* tetragonal Ba<sub>2</sub>NbSnO<sub>6</sub> (P4/mmm): DFT-r2SCAN (remark: without LO-TO splitting) ω<sub>max</sub>(Γ) 585 cm-1
* tetragonal Sn<sub>4</sub>S<sub>5</sub> (I4/m), biaxial ε<sub>∥</sub> = +2.4%, (110) plane: HSEsol (remark: doubtful: the cells may differ in a second way, such as a distortion that only some of them made, so their differences needn't come from the stated change; without LO-TO splitting) ω<sub>max</sub>(Γ) 263 cm-1
* hexagonal VMoSe<sub>2</sub>Te<sub>2</sub> (P-6m2): rVV10 (remark: without LO-TO splitting) ω<sub>max</sub>(Γ) 312 cm-1
* tetragonal LiZn<sub>2</sub>GaS<sub>4</sub> (I-42m), at 5 GPa: DFT-r2SCAN (remark: without LO-TO splitting) ω<sub>max</sub>(Γ) 462 cm-1
* hexagonal AgCu (P6<sub>3</sub>/mmc): DFT-HSE06 (remark: without LO-TO splitting) ω<sub>max</sub>(Γ) 238 cm-1
* tetragonal PtAg<sub>2</sub>Cu<sub>4</sub> (I4/mmm): MACE-MPA-0 (machine-learned potential) (remark: without LO-TO splitting) ω<sub>max</sub>(Γ) 227 cm-1
* LaPd5P (P4/mmm): PET-OMat-S (machine-learned potential) (remark: without LO-TO splitting) ω<sub>max</sub>(Γ) 275 cm-1
* trigonal SnHg<sub>2</sub>ZnTe<sub>4</sub> (P3m1): DFT-r2SCAN (remark: without LO-TO splitting) ω<sub>max</sub>(Γ) 161 cm-1
* CdSiCl6 (R-3): SG4 (remark: without LO-TO splitting) ω<sub>max</sub>(Γ) 379 cm-1
* hexagonal Rb<sub>2</sub>CdZnBi<sub>2</sub> (P-6m2): DFT-PBEsol (remark: without LO-TO splitting) ω<sub>max</sub>(Γ) 159 cm-1
* 2H-silicon carbide (P6<sub>3</sub>mc): DFT-PBEsol (remark: without LO-TO splitting) ω<sub>max</sub>(Γ) 826 cm-1 [observed: SiC (3C (zinc blende), F-43m): highest zone-centre phonon = 797.5 cm⁻¹ (292 K, FTIR reflectance)]
* orthorhombic YAgSSe (Cmm2): PET-MAD-S 1.6 (machine-learned potential) (remark: without LO-TO splitting) ω<sub>max</sub>(Γ) 301 cm-1
* tetragonal K<sub>2</sub>MgCdP<sub>2</sub> (P-4m2): DFT-PBEsol (remark: without LO-TO splitting) ω<sub>max</sub>(Γ) 302 cm-1
* hexagonal WMoCrC<sub>3</sub> (P-6): DFT-PBEsol (remark: without LO-TO splitting) ω<sub>max</sub>(Γ) 686 cm-1
* rhombohedral NbTa<sub>2</sub>C<sub>2</sub> (R-3m): DFT-r2SCAN (remark: without LO-TO splitting) ω<sub>max</sub>(Γ) 631 cm-1
* tetragonal CrCu<sub>5</sub> (P4/mmm): DFT-PBEsol (remark: not the ground state; doubtful; without LO-TO splitting) ω<sub>max</sub>(Γ) 282 cm-1